DFT results

At the MACE-MPA-0 (machine-learned potential) level, TaNb₃C₂N₂ (No. 166) (remark: without LO-TO splitting) shows a top zone-centre optical mode of 599 1/cm.
At the r2SCAN+D3(BJ) level, protactinium oxytribromide (PaOBr₃) (No. 12) (remark: without LO-TO splitting) shows a top zone-centre optical mode of 579 1/cm.
At the DFT (PBEsol) level, normal spinel magnesium orthotitanate (No. 227) (remark: without LO-TO splitting) shows a top zone-centre optical mode of 768 1/cm. When Mg2TiO4 (alloy, Fd-3m) is measured, the highest zone-centre phonon is 728 cm⁻¹ (Raman spectroscopy).
According to PET-MAD-S 1.6 (machine-learned potential), CdO (P42/mnm) (remark: without LO-TO splitting) has a top zone-centre optical mode of 499 1/cm. Experiment gives CdO (rocksalt, Fm-3m) a highest zone-centre phonon of 262 cm⁻¹ (infrared measurements).
According to DFT (r2SCAN), WMoO6 (Amm2) (-1% biaxial strain in the (001) plane) (remark: without LO-TO splitting) has a top zone-centre optical mode of 1012 1/cm.
At the SevenNet-l3i5 (machine-learned potential) level, ZnSiN2 (P3m1) (remark: without LO-TO splitting) shows a top zone-centre optical mode of 1016 1/cm.
At the DFT-LDA level, Ga₄PN₃ (No. 215) (remark: without LO-TO splitting) shows a top zone-centre optical mode of 568 1/cm.
According to SevenNet-l3i5 (machine-learned potential), AgCdN (No. 187) (remark: without LO-TO splitting) has a top zone-centre optical mode of 582 1/cm.
At the MACE-MPA-0 (machine-learned potential) level, Ti₂AlN₃ (No. 186) (remark: without LO-TO splitting) shows a top zone-centre optical mode of 572 1/cm.
At the non-SCC DFTB (tight binding) level, beta-cristobalite silicon dioxide (No. 227) (+1.2% uniaxial strain parallel to [111]) (remark: without LO-TO splitting) shows a top zone-centre optical mode of 1269 1/cm. As measured, unstrained SiO2 (rutile (stishovite), P42/mnm) has a highest zone-centre phonon of 967 cm⁻¹ (Raman scattering).
According to Stillinger-Weber (force field), Cd₄Zn₂S₅Te (No. 156) (under 1 GPa pressure) (remark: without LO-TO splitting) has a top zone-centre optical mode of 446 1/cm.
At the DFT (PBE) level, NiAs-type RhBi (remark: without LO-TO splitting) shows a top zone-centre optical mode of 189 1/cm.